Computed values

Compound & Space group & Theory & Formation energy from the elements [eV per atom] & experiment \\
\hline
A15 V$_3$Ge & - & DFT (PBEsol) & -0.39 & formation enthalpy = -141.2 kJ/mol (cubic, 298 K) \\
monoclinic Li2ZrO3 & C2/c & HSE06 hybrid DFT & -2.85 & formation enthalpy = -1760.2 kJ/mol (298.15 K) \\
L12 FeNi3 & Pm-3m & revPBE & -0.10 & - \\
CsCl-type HfRu & - & SCAN & -0.93 & formation enthalpy = -184 kJ/mol (by calorimetry) \\